Simulation summary

BaSrMn4O8 (Immm) by PBE+U → cell length a 3.947 angstrom, lattice constant b 8.782 angstrom, c-axis length 11.64 angstrom
FeCoPd₂ (Fm3̄m) by r2SCAN → total magnetic moment per atom 1.45 μB per atom
InGaAlP₃ (Cm), pressurized to 4 GPa by PBEsol+D3(BJ) → orientationally averaged effective hole mass (harmonic average) 0.276 m₀
Sb₄OSe₄Te (Cm), under biaxial strain of -1.5% in the (100) plane, other dimensions fixed by PBE+D3(BJ) → average nearest-neighbour interatomic distance 2.633 angstrom, shortest Te nearest-neighbour distance 2.929 angstrom, longest Te–neighbour distance in the first coordination sphere 3.401 angstrom
GeZn3O4 (P4/mmm) by MACE-MPA-0 (machine-learned potential) → formation enthalpy -1.20 eV per atom
Zr3Mn8Al (Cm) by PBE → highest spin magnetic moment among all atomic sites 1.660 μ_B
Cu2ScAlO4 (C2/m), +1% uniaxial strain along [010], other dimensions held by PBE (remark: doubtful) → orientationally averaged effective hole mass (harmonic average) 5.990 m₀
Sc₃GaN₄ (P4/mmm) by PBEsol → average volume per atom 10.8 Å^3/atom
NiCu (P6̄m2), under biaxial strain of -3% in the (0001) plane, other dimensions fixed by MEAM (force field) → strain energy Es 29.22 meV atom⁻¹, half-trace of the in-plane stress tensor (compression negative) -15.05 GPa
Ru4GeSi3 (P21) by PBE → avg. NN distance at the Ru site (13 neighbors) 2.733 angstrom
Bi₂SeTe₂, isolated sheet by PET-OMat-S (machine-learned potential) (remark: without LO-TO splitting) → highest-frequency Γ mode without LO–TO splitting 154 1/cm
SnGeSe₂ (Pmn2₁) by PBE (remark: doubtful: it includes the strain energy of another functional's geometry) → formation enthalpy -0.33 eV per atom
Cd₂ZnTe₃ (I4̄m2), pressurized to 3 GPa by HSE06@PBE → calculated direct gap Eg,dir 1.850 eV
HfZrN (Cmmm) by PBE → DOS at EF 0.464 states/eV per atom
monoclinic Fe3Se4 (C2/m), spins alternating (010) planes by PBE → average DOS within approximately ±0.4 eV of the Fermi level 1.060 states/eV per atom, highest spin magnetic moment among all atomic sites 1.782 μ_B, energy relative to the ferromagnetically initialized state 42.61 meV per Fe atom; vs observed: Fe3Se4 (monoclinic Cr3S4 type, C2/m): ordered moment = 2.27 μB (powder, for Fe, 4.2 K, neutron diffraction)
β-Li₃N (P6₃/mmc), (101̄0) in-plane biaxial strain of +1.5% by MACE-MPA-0 (machine-learned potential) → strain energy Es 1.750 meV atom⁻¹, half-trace of the in-plane stress tensor (compression negative) 2.050 GPa
Ga₅YN₆ (Cm) by PBEsol → orientationally averaged effective hole mass (harmonic average) 1.408 m₀
Co2Ni5 (Immm), -1% uniaxial strain along [100] by PBEsol → average volume per atom 10.3 Å^3/atom
Rb₂Ni₃S₄ (Fmmm) by SevenNet-0 (machine-learned potential) → average volume per atom 23.3 Å^3/atom
IrCo (P6₃/mmc), (0001) in-plane biaxial strain of +1.2% by LDA (remark: not the ground state) → average DOS within approximately ±0.2 eV of the Fermi level 1.486 states/eV per atom, average band velocity magnitude at EF 3.039 10⁵ m/s, spin polarization near the Fermi level -3.47 %, highest spin magnetic moment among all atomic sites 1.389 μ_B
ZrTiO₄ (P2₁2₁2), under biaxial strain of -1.5% in the (010) plane, other dimensions fixed by PBE → lowest optical phonon frequency at Γ (imaginary shown as negative) 117.5 1/cm, ε∞ (isotropic average) 6.221, directionally averaged long-wavelength refractive index 2.494; vs observed: ZrTiO4 (Pbcn): refractive index = 2.2 (film, at 500 nm)
cubic HfO2 (Fm-3m) by PBE → average volume per atom 10.9 Å^3/atom; vs observed: volume = 11.15 Å³/atom (diffraction)
TiS₂ (P3̄m1), (0001) in-plane biaxial strain of -3% by LDA → average DOS within approximately ±0.2 eV of the Fermi level 0.247 states/eV per atom, average band velocity magnitude at EF 4.381 10⁵ m/s, strain energy Es 18.83 meV atom⁻¹, half-trace of the in-plane stress tensor (compression negative) -5.944 GPa
CoB (Pnma), (001) in-plane biaxial strain of -1.6% by LDA → cell length a 4.957 angstrom, lattice constant b 2.983 angstrom, c-axis length 3.911 angstrom, ρ 8.009 g/cc, average nearest-neighbour interatomic distance 1.929 angstrom, shortest B nearest-neighbour distance 1.819 angstrom; vs observed: CoB (Pnma): a = 5.243, b = 3.037, c = 3.948 Å (diffraction, on the paper's own axes); unstrained CoB (orthorhombic, Pnma): density = 7.32 g/cm³